Computed values

| formula | space group | case | theory | volume [Å³/atom] | lab value |
|---|---|---|---|---|---|
| CuS2C2O6F6 | P-1 | -0.5% uniaxial strain along [010] | SevenNet-0+D3(BJ) (machine-learned potential) | 12.7 | unstrained CuS2C2O6F6 (P-1): volume 13.02 Å³/atom (diffraction) |
| Ca$_{3}$V$_{2}$O$_{7}$ | #139 | - | GGA-PBEsol | 11.2 | - |
| Zn$_{5}$SSe$_{3}$Te | #160 | - | PET-OMat-S (machine-learned potential) | 19.8 | - |
| Mg$_{2}$PbZnTe$_{4}$ | #6 | +1.5% strain applied along the [100] axis | PET-MAD-S 1.6 (machine-learned potential) | 34.6 | - |
| Ba$_{2}$Sc$_{2}$O$_{5}$ | #123 | - | rigid-ion Morse (force field) | 15.9 | - |
| SrPb$_{2}$ | #11 | - | r2SCAN meta-GGA | 35.2 | - |
| In$_{7}$GaSb$_{8}$ | #115 | +0.8% strain applied along the [110] axis | PET-MAD-S 1.6+D3(BJ) (machine-learned potential) | 33.7 | - |
| RbAlP | #12 | - | GGA-PBEsol | 25.2 | - |
| Au$_{4}$Ag$_{4}$Ge | #139 | - | DFT-LDA | 16.6 | - |
| Hg$_{2}$Zn$_{3}$SSe$_{4}$ | #160 | - | GGA-PBEsol | 24.2 | - |
| As4Te3S3 | Cm | +1.2% biaxial strain in the (001) plane | HSE06+D3 | 25.8 | - |
| Sc$_{6}$RuTe$_{2}$ | #189 | -2.25% strain applied along the [1-100] axis | r2SCAN meta-GGA | 22.2 | - |